CdMgSeTe in R3m
functional: HSE06
average electron effective mass: 0.16 m_e

C₂H₈N₄O₃ in P2₁/c
functional: optB86b-vdW
remark: doubtful
average electron effective mass: 3.37 m_e

Sr₃TiSiO₇ in I4mm
functional: r²SCAN+rVV10
average electron effective mass: 0.61 m_e

BaSrCa₄P₂Bi₂ in I4mm
functional: r2SCAN
average electron effective mass: 0.20 m_e

BiFeO3 in P4mm, +1.5% uniaxial strain along [100]
functional: rev-vdW-DF2
average electron effective mass: 1.77 m_e

bromoform (CHBr₃) in P6₃
functional: r2SCAN
remark: doubtful
average electron effective mass: 1.97 m_e

GaBr2 in C2/m, at 6 GPa
functional: LDA (VWN)
average electron effective mass: 0.28 m_e

Mg₂HgZnS₄ in I4̄2m, under +2.25% shear between [100] and [001]
functional: GLLB-SC
average electron effective mass: 0.24 m_e

C₁₈H₁₀F₃NO₆S₄ in P1̄, at p = 3 GPa
functional: optPBE-vdW
remark: doubtful
average electron effective mass: 6.05 m_e

C₇H₁₁NO₅ in P1̄, +2% uniaxial strain parallel to [010]
functional: r²SCAN+D3(BJ)
remark: doubtful
average electron effective mass: 6.67 m_e

Na₂LiAsSe₄ in I4̄
functional: r2SCAN
average electron effective mass: 0.76 m_e

Tl₂SnCl₆ (thallium hexachlorostannate) in Fm3̄m, biaxially strained by -1.5% in the (001) plane
functional: LDA
average electron effective mass: 0.34 m_e

hexagonal diamond Si in P63/mmc, +1.5% shear strain between [0001] and [1-100]
functional: r2SCAN
remark: doubtful
average electron effective mass: 0.27 m_e
expt.: unstrained Si (Fd-3m): electron mass = 0.191 mₑ (the transverse mass)

ScYSe₃ in P2₁/m
functional: HSE06
average electron effective mass: 0.75 m_e

Ca₄NiO₆ in R3̄c
functional: r2SCAN
average electron effective mass: 1.75 m_e

LaGeTe₃ in P3̄1m
functional: rev-vdW-DF2
average electron effective mass: 0.46 m_e

HZn₂PO₅ in P1̄
functional: mBJ
average electron effective mass: 0.51 m_e

C₄H₅ClN₂O₄ in P2₁/c, at p = 1.5 GPa
functional: rVV10
remark: doubtful: the result may have an error that comes from the set-up or the analysis
average electron effective mass: 4.02 m_e

ZnS (zinc sulfide) in P3m1, biaxially strained by -0.8% in the (112̄0) plane
functional: r2SCAN
average electron effective mass: 0.20 m_e
expt.: unstrained ZnS (phase not stated): electron mass = 0.28 m_e (300 K)

C16H6Cl2N4 in P21/c, at 1 GPa
functional: HSE06+D3(BJ)
remark: doubtful: the cell may not be fully relaxed
average electron effective mass: 2.08 m_e

Mg2Ge2P3As in C2
functional: PBEsol+D3
remark: doubtful
average electron effective mass: 0.34 m_e

Pb₄HfZr₃S₁₂ in Pm
functional: v2-sregTM
average electron effective mass: 0.87 m_e

CAsF₅N₂OTe₂ in P2₁/c
functional: r²SCAN+rVV10
average electron effective mass: 2.25 m_e

MgSn2Zn3O6 in P4mm
functional: LDA
average electron effective mass: 0.25 m_e

Sr₂OTe in P4/nmm, at p = 2 GPa
functional: PBEsol
average electron effective mass: 0.33 m_e

Na₂LaYS₄ in I4̄m2
functional: MVS
average electron effective mass: 0.45 m_e

Ca2AuO2Cl in R-3m, +2% biaxial strain in the (0001) plane, other dimensions held
functional: rSCAN
average electron effective mass: 0.61 m_e

Mg₃WN₄ in I4̄2m
functional: PBEsol
average electron effective mass: 0.67 m_e

BiOI, sheet, +2.25% biaxial strain in its plane
functional: WC
average electron effective mass: 0.17 m_e

BaCdH₄F₈ in F222
functional: HSE06
average electron effective mass: 0.63 m_e

Pb₃SnMgTe₅ in R3m, ε = -3% along [112̄0], all other strain components zero
functional: vdW-DF2
average electron effective mass: 0.20 m_e

Ba₂Cu₂Cd₂S₅ in C2/m
functional: PBEsol+D3(BJ)
average electron effective mass: 0.45 m_e